anatase TiO2, -0.8% (001) biaxial strain / PET-OMat-S (machine-learned potential) / volume 11.7 Å³/atom; vs observed: unstrained TiO2 (I41/amd): volume 11.17 Å³/atom (diffraction)
NiRhF6 in R-3, -2.4% biaxial strain in the (0001) plane / r²SCAN / volume 11.4 Å³/atom
rhombohedral Pb3 S4 Sr1 in R-3m, no. 166, uniaxial strain ∥ [1-100]: +0.5% / r²SCAN / volume 27.0 Å³/atom
BaRhGe3 in Fmm2 / BEEF-vdW / volume 22.0 Å³/atom
hexagonal Au1 Cu3 in P63/mmc, no. 194 / HSEsol / volume 12.9 Å³/atom; vs observed: Au1 Cu3 (Pm-3m): volume 13.08 Å³/atom (diffraction)
Al6As5Sb in C222, at 1 GPa / PET-OMAD-S+D3(BJ) (machine-learned potential) / volume 22.8 Å³/atom
hexagonal C2 Si1 Zr1 in P63mc, no. 186 / r²SCAN / volume 13.3 Å³/atom
AuAlTe2 in I-42d / HSE06 / volume 29.9 Å³/atom
CsKLi2Sn2S4 in Cm / PBEsol / volume 26.9 Å³/atom
Ta2Ru3VN6 in P-6m2 / PBEsol / volume 10.0 Å³/atom
tetragonal Cu2 Sc1 Si2 in I4/mmm, no. 139 / SCAN / volume 14.3 Å³/atom
Li2InBiCl6 in R-3 / r²SCAN / volume 29.0 Å³/atom
rhombohedral Cs2 H9 Mg3 Rb1 in R-3m, no. 166, uniaxial strain ∥ [11-20]: -3% / WC / volume 15.5 Å³/atom
hexagonal Al4 C4 Si1 in P63mc, no. 186 / r²SCAN / volume 11.2 Å³/atom; vs observed: volume 11.20 Å³/atom (298 K, diffraction)
rhombohedral ordered Hg0.5Zn0.5Se0.75Te0.25 in R3m, no. 160 / PBEsol / volume 27.0 Å³/atom
rhombohedral Bi2 S4 Sr1 in R-3m, no. 166 / r2SCAN+rVV10+SOC / volume 26.5 Å³/atom